Calculated properties

BaTeS3 (Pnma)
functional: G0W0 from r²SCAN, with spin-orbit coupling where it matters, averaged at 300 K, over all directions
avg. m$_{h}$* at the G0W0 level: 1.27 m_0

tetragonal ZnGa$_{2}$GeN$_{4}$ (I$\bar{4}$2m)
functional: G0W0 from r²SCAN, with spin-orbit coupling where it matters, averaged at 300 K, over all directions
avg. m$_{h}$* at the G0W0 level: 0.91 m_0

monoclinic strontium tin telluride (SrSn$_{3}$Te$_{4}$) (Pm), start: r²SCAN, carriers: holes
functional: G0W0 from r²SCAN, with spin-orbit coupling where it matters, averaged at 300 K, over all directions
avg. m$_{h}$* at the G0W0 level: 0.35 m_0

ScInTe3 (Cmc21)
functional: G0W0 from r²SCAN, with spin-orbit coupling where it matters, averaged at 300 K, over all directions
avg. m$_{h}$* at the G0W0 level: 0.497 m_0

NaMgBO3 (C2/c)
functional: G0W0 from r²SCAN, with spin-orbit coupling where it matters, averaged at 300 K, over all directions
avg. m$_{h}$* at the G0W0 level: 1.61 m_0

CaMg2Bi2 (P-3m1)
functional: G0W0 from r²SCAN, with spin-orbit coupling where it matters, averaged at 300 K, over all directions
avg. m$_{h}$* at the G0W0 level: 0.275 m_0
experimental value: hole mass 0.46 m_e (single crystal, density-of-states mass from room-temperature Seebeck and Hall data)